Calculated properties

formula, space group, case, functional, remark, result, lab value
C5H8F4N2O, "C2/c, monoclinic", +1.5% isotropic strain within the (001) plane, r2SCAN+rVV10, -, atomic volume 9 Å³ per atom, "unstrained C5H8F4N2O (C2/c): volume = 9.04 Å³/atom (93 K, diffraction)"
Cu2HgGeSe3Te, Cm, -, PET-MAD-S 1.6 (machine-learned potential), -, incompressibility 56 GPa, -
AgTi7, Fm-3m, -, DFT-LDA, -, theoretical VBM–CBM gap 0.0 eV, -
Ag5 Tl3, "C2/m, monoclinic", -, DFT (PBEsol), "doubtful: the cells may differ in a second way, such as a distortion that only some of them made, so their differences needn't come from the stated change", mean density of states in a window of roughly ±0.2 eV centred on EF 0.269 states/eV per atom, -